Calculated properties

According to r²SCAN, ordered AuGe$_{0.5}$Si$_{0.5}$S$_2$ (space group No. 42) has an average volume per atom of 21 Å^3/atom.
According to GGA-PBEsol, TiSe$_2$ (space group No. 136) (remark: without LO-TO splitting) has a highest-frequency Γ mode without LO–TO splitting of 322 cm^-1.
According to BEEF-vdW, MgRh2Al (space group P4/mmm) (remark: without LO-TO splitting) has a highest-frequency Γ mode without LO–TO splitting of 336 cm^-1.
In the lab, ZrO2 (phase not stated) shows a thermal conductivity of 2 W/(m K) (273 to 1473 K). According to PET-OMat-S (machine-learned potential), ferroelectric orthorhombic ZrO$_2$ has an average lattice thermal conductivity at 300 K of 6.535 W m-1 K-1 and an average lattice thermal conductivity of the isotopically pure crystal at 300 K of 6.582 W m-1 K-1.
According to PBEsol+DMFT, HfNiBi (space group F-43m) has a maximum dynamically screened moment of a d shell in the paramagnetic state of 0.022 μ_B, a maximum short-time (τ = 0) d-shell moment of 0.970 μ_B and a quasiparticle mass renormalization of 1.054.
According to HSE06, BaYAgTe3 (space group Cmcm) has a calculated bandgap energy of 1.4 eV.
According to r²SCAN+SOC, Zr3MoIn2C2 (space group P3m1) has a calculated bandgap energy of 0.0 eV.
At the GGA-PBEsol level, CaSc$_2$Au$_3$ (space group No. 123) shows a bulk elastic modulus of 89 GPa.
Experiment gives unstrained GaN (P63mc) a volume of 11.52 Å³/atom (diffraction). According to BEEF-vdW, zincblende GaN (+1% biaxial strain in the (110) plane) has an average volume per atom of 12 Å^3/atom.
According to AM05+SOC, SnGe$_2$Pb$_2$ (space group No. 44) has an electronic density of states near the Fermi level (within about 0.2 eV) of 0.165 states/eV per atom.
At the GGA-PBEsol level, Zr$_3$AuZn$_2$ (space group No. 123) shows an average volume per atom of 18 Å^3/atom.
According to HSE06, YCuIn$_5$ (space group No. 123) (remark: without LO-TO splitting) has a highest-frequency Γ mode without LO–TO splitting of 168 cm^-1.
According to HSE06, Ta$_3$GeC (space group No. 63) has a calculated bandgap energy of 0.0 eV.
Experimentally, NiAl (cubic, Pm-3m) has a resistivity of 22 μΩ cm. According to GGA-PBEsol, NiAl (space group No. 198) has a bulk resistivity at room temperature of 21 uOhm cm.
As measured, BiSI (Pnma) has a volume of 29.62 Å³/atom (diffraction). At the vdW-DF3-opt1 level, BiSI (space group P3m1) shows an average volume per atom of 32 Å^3/atom.
At the SevenNet-l3i5+D3(BJ) (machine-learned potential) level, ordered NaAl$_{0.5}$Ga$_{0.5}$Te$_2$ (space group No. 121) shows an elastic stiffness constant C$_{44}$ of 12.40 GPa and a polycrystalline Poisson's ratio ν (Hill average) of 0.324.
At the GGA-PBEsol level, Ga$_3$BP$_4$ (space group No. 115) (+2.25% biaxial strain in the (001) plane, other dimensions held) (remark: without LO-TO splitting) shows a highest-frequency Γ mode without LO–TO splitting of 612 cm^-1.
At the PET-MAD-S 1.6 (machine-learned potential) level, AlGa$_3$SnAs$_2$Se (space group No. 8) shows a Hill shear modulus of 32.39 GPa, a Young's modulus (Voigt–Reuss–Hill average) of 80.36 GPa, a highest Γ-point phonon frequency of the simulation cell of 342.0 cm^-1, a Ga$_4$SnAs$_2$Se–Al$_4$SnAs$_2$Se mixing energy (I$\bar{4}$2m endmembers as reference) of 0.493 meV atom⁻¹, a polycrystalline Poisson's ratio ν (Hill average) of 0.241 and a longitudinal sound velocity v$_l$ (polycrystalline) of 4.410 km s⁻¹.
According to TASK, AlB2N3 (space group I-4m2) (at 1.5 GPa) has a calculated bandgap energy of 4.4 eV.
According to GGA-PBEsol, Ag$_2$HgSiTeSe$_3$ (space group No. 31) has a formation enthalpy of -0.2 eV per atom.
According to PBEsol+DMFT, NbVW$_2$ (space group No. 65) has a maximum dynamically screened moment of a d shell in the paramagnetic state of 0.177 μ_B, a maximum short-time (τ = 0) d-shell moment of 1.826 μ_B and a quasiparticle mass renormalization of 1.131.
According to GGA-PBEsol, B6O (space group R-3m) (at 6 GPa) (remark: without LO-TO splitting) has a highest-frequency Γ mode without LO–TO splitting of 1191 cm^-1.
According to r²SCAN, B11 TiAu (space group P4/nmm) (+1.6% uniaxial strain along [001]) has an electronic density of states near the Fermi level (within about 0.2 eV) of 0.497 states/eV per atom, a Fermi velocity averaged over the Fermi surface of 4.513 10⁵ m/s, an E(ε) − E(0) of 1.535 meV atom⁻¹ and a longitudinal stress in uniaxial tension (+) or compression (−) of 1.772 GPa.
According to r²SCAN, Mg2BiAsO6 (space group Cmcm) has an average volume per atom of 13 Å^3/atom.